Calculated properties

LDA predicts that BN in F-43m has a theoretical energy gap of 4.38 eV. Experimentally, BN (F-43m) has a band gap of 6.4 eV (zincblende, 300 K, indirect).

revPBE gives AuFeSe2 in R3m a heat of formation of 0.02 eV atom⁻¹.

GGA-PBEsol predicts that HfNb2WN4 in Pmm2 (+1% biaxial strain in the (001) plane) has an electronic DOS in a window of about ±0.2 eV centered on the Fermi energy of 0.205 states/eV per atom, a strain energy of 4.160 meV atom⁻¹ and a direction-averaged in-plane stress σ_ip (positive for tension) of 6.532 GPa.

revPBE+D3(BJ) predicts that Cs4ZnPAs in R3m has a heat of formation of -0.32 eV atom⁻¹.

r²SCAN gives Fe4Co3Ni in Cmmm (remark: doubtful: it includes the strain energy of another functional's geometry) a heat of formation of -0.16 eV atom⁻¹.

GGA-PBEsol predicts that Al2SbBi in R3m has a V/N of 30.5 Å³/atom.

r²SCAN gives Mg2Cd4S3Se3 in P3m1 (at p = 6 GPa) an a-axis lattice constant of 4.081 Å, a unit-cell parameter c of 19.97 Å, a ρ_calc of 4.792 g cm⁻³, a mean NN distance of 2.471 Å, a d_min(S–first shell) of 2.372 Å and a longest S bond length in the first coordination shell of 2.488 Å.

rSCAN predicts that W2C in P-31m (-1.5% biaxial strain in the (0001) plane) has an electronic DOS in a window of about ±0.2 eV centered on the Fermi energy of 0.558 states/eV per atom, a strain energy of 9.084 meV atom⁻¹ and a direction-averaged in-plane stress σ_ip (positive for tension) of -7.739 GPa.

PET-OMat-S (machine-learned potential) gives Zr2TaTiSi4 in Pm (uniaxial strain ∥ [100]: +1%) a strain energy of 1.287 meV atom⁻¹ and a uniaxial stress (tension positive) of 2.506 GPa.

SevenNet-0 (machine-learned potential) gives RuFe2Pt in P4/mmm (remark: not the ground state; without LO-TO splitting) a highest optical phonon frequency at Γ of 271 cm^-1.

LDA predicts that WC-type MoP has a lowest zone-center optical phonon frequency (negative if imaginary) of 415.6 cm^-1.

GGA-PBE predicts that Li2AuSb in F-43m (at the lattice parameters of Li2AgSb) has an electronic DOS in a window of about ±0.2 eV centered on the Fermi energy of 0.083 states/eV per atom.

MACE-MPA-0 (machine-learned potential) gives Sn3PbSe2Te2 in I4/mmm a V/N of 31.0 Å³/atom.

GGA-PBEsol gives ordered Sc0.5In0.5N in P-6m2 (uniaxial strain ∥ [0001]: +1.2%) a strain energy of 1.088 meV atom⁻¹ and a uniaxial stress (tension positive) of 2.188 GPa.

PET-MAD-S 1.6 (machine-learned potential) predicts that Sn3N4 in P31c has a G_VRH of 46.62 GPa, a polycrystalline Young's modulus (Hill) of 123.7 GPa, a c11 of 185.3 GPa, a c12 of 90.16 GPa, a c13 of 83.36 GPa and a c33 of 188.0 GPa. As measured, Sn3N4 (γ, spinel, Fd-3m) has a shear modulus of 64 GPa (nanoindentation).

SevenNet-0 (machine-learned potential) gives NbTiCo4 in F-43m a V/N of 12.5 Å³/atom.

HSE06@PBE gives rutile-type CaBr2 (uniaxial strain ∥ [110]: +1%) a theoretical energy gap of 5.79 eV.

HSEsol predicts that MnTe in P63/mmc (uniaxial strain ∥ [11-20]: +2%) (remark: not the ground state) has a magnetic moment of 2.31 μ_B/atom.

PBEsol0 predicts that rutile-type ZrO2 has a theoretical lowest direct band-gap energy E_dir of 5.968 eV. When ZrO2 (monoclinic, P21/c) is measured, the smallest direct gap is 5.3 eV (electron energy loss spectroscopy).

LDA+SOC predicts that rock-salt SnSe has a V/N of 25.7 Å³/atom. Experimentally, it has a volume of 27.27 Å³/atom (diffraction).

HSE06@PBE gives Ga6PN5 in P31m ((0001)-plane biaxial strain: +1.5%, cell clamped out of plane) a theoretical energy gap of 2.27 eV.

GGA-PBEsol predicts that Ga2AlBN4 in Pm (under biaxial strain of -2% in the (001) plane) has a strain energy of 11.62 meV atom⁻¹ and a direction-averaged in-plane stress σ_ip (positive for tension) of -9.740 GPa.

AM05 predicts that NaSb in Fm-3m (remark: doubtful: it includes the strain energy of another functional's geometry) has a relative energy E_rel (reference: P21/c structure) of 595.3 meV atom⁻¹.

HSE gives Ge2SiN4 in Pm (-1% uniaxial strain along [010]) a theoretical lowest direct band-gap energy E_dir of 4.776 eV.